First-principles data

silicon carbide (SiC) [P6$_{3}$mc, hexagonal], biaxially strained by +0.8% in the (0001) plane by PET-OMAD-S (machine-learned potential) => atomic volume 10.5 Å^3/atom [experiment: unstrained SiC (R3m): volume 10.33 Å³/atom (diffraction)]
Pb2HfRuO6 [Fm-3m] by SevenNet-l3i5 (machine-learned potential) => atomic volume 13.4 Å^3/atom
Ga$_{2}$B$_{3}$P$_{5}$ [Imm2, orthorhombic] by PBE => m$_{e}$* 0.36 mₑ
NaSbTe$_{2}$ [R-3m, rhombohedral] by r2SCAN => formation energy per atom -0.54 eV atom⁻¹
Ru$_{2}$CoNi [P2/m, monoclinic] by RPBE => near-Fermi-level density of states (DOS, window half-width ≈ 0.2 eV) 1.238 states/eV per atom, mean carrier speed at the Fermi energy 3.629 10⁵ m/s, spin polarisation near the Fermi level -10.80 %, maximum local spin moment 1.234 μB
Mg$_{6}$AuPd [P4/mmm, tetragonal] by PET-OMat-S (machine-learned potential) => Voigt–Reuss–Hill shear modulus 18.88 GPa, polycrystalline Young's modulus (Hill) 51.06 GPa, elastic tensor component C$_{11}$ 62.73 GPa, elastic tensor component C$_{12}$ 56.90 GPa, elastic tensor component C$_{13}$ 53.10 GPa, elastic tensor component C$_{33}$ 66.40 GPa
CuIn$_{2}$SnO$_{6}$ [P-6m2, hexagonal] by LDA+U => near-Fermi-level density of states (DOS, window half-width ≈ 0.2 eV) 0.132 states/eV per atom, maximum local spin moment 0.687 μB
BiSbTe3 [R3m] by PBE+D3(BJ) => bulk modulus 39 GPa
YBa$_{2}$NbO$_{6}$ [P4/mmm, tetragonal] by PBE => atomic volume 15.6 Å^3/atom [experiment: YBa2NbO6 (Fm-3m): volume 14.99 Å³/atom (diffraction)]
CsGe$_{3}$P$_{3}$ [Pmc2$_{1}$, orthorhombic] by PBE => formation energy per atom -0.23 eV atom⁻¹
Li$_{8}$TiO$_{6}$ [P6$_{3}$cm, hexagonal] by HSE06 => calculated bandgap energy 6.02 eV
TiCo$_{6}$Si$_{6}$ [P6/mmm, hexagonal], same cell size and shape as TiCo$_{6}$Ge$_{6}$ by PBEsol => near-Fermi-level density of states (DOS, window half-width ≈ 0.4 eV) 0.761 states/eV per atom, spin polarisation near the Fermi level -1.30 %, maximum local spin moment 0.241 μB
ordered Tl$_{3}$Si$_{0.5}$Ge$_{0.5}$F$_{7}$ [Cmmm, orthorhombic], biaxially strained by +2.4% in the (100) plane by r2SCAN => atomic volume 17.2 Å^3/atom
SnSi4C3Ge2 [P3m1] by r2SCAN => formation energy per atom 0.09 eV atom⁻¹
TiTaWN$_{3}$ [Pm, monoclinic] by PBEsol => calculated bandgap energy 0.00 eV
ordered Ge$_{1.5}$Si$_{1.5}$N$_{4}$ [C2, monoclinic], +2.4% [001] uniaxial strain, lateral dimensions fixed by GLLB-SC (remark: doubtful) => hole effective mass (harmonic mean over directions) 1.450 mₑ
Mg2HfZrO6 [I4/m] by PBEsol => mass density 5.638 g/cm^3, average nearest-neighbor distance ⟨d$_{NN}$⟩ 2.093 angstrom, unit cell dimension a 5.538 angstrom, c lattice constant 7.959 angstrom, avg. NN distance at the Mg site (8 neighbors) 2.560 angstrom
FeB-type titanium monosilicide [Pnma, orthorhombic], +1.5% [001] uniaxial strain by r2SCAN => near-Fermi-level density of states (DOS, window half-width ≈ 0.2 eV) 0.292 states/eV per atom
LuIn2Al [P4/mmm], on the lattice of LuIn2Ga by PW91 => Voigt–Reuss–Hill shear modulus 28.47 GPa, polycrystalline Young's modulus (Hill) 73.39 GPa, elastic tensor component C$_{11}$ 99.59 GPa, elastic tensor component C$_{12}$ 38.56 GPa, elastic tensor component C$_{13}$ 39.19 GPa, elastic tensor component C$_{33}$ 89.74 GPa
tin carbide (SnC) [P6$_{3}$mc, hexagonal] by r2SCAN => m$_{e}$* 0.09 mₑ
cubic sodium sulphide, biaxially strained by -0.5% in the (001) plane by PBE+D3(BJ) => atomic volume 22.1 Å^3/atom [experiment: unstrained Na2S (Fm-3m): volume 23.39 Å³/atom (diffraction)]
YReRu$_{2}$Si$_{2}$ [Cmmm, orthorhombic] by PBE => unit cell dimension a 5.579 angstrom, cell length b 9.329 angstrom, c lattice constant 3.782 angstrom, mass density 9.000 g/cm^3, average nearest-neighbor distance ⟨d$_{NN}$⟩ 2.562 angstrom
ordered Sn$_{0.75}$Si$_{0.25}$O$_{2}$ [Cmmm, orthorhombic] by PBE => calculated bandgap energy 0.96 eV
LiHTaNbO$_{6}$ [R3, rhombohedral] by HSE06@PBE => calculated bandgap energy 4.84 eV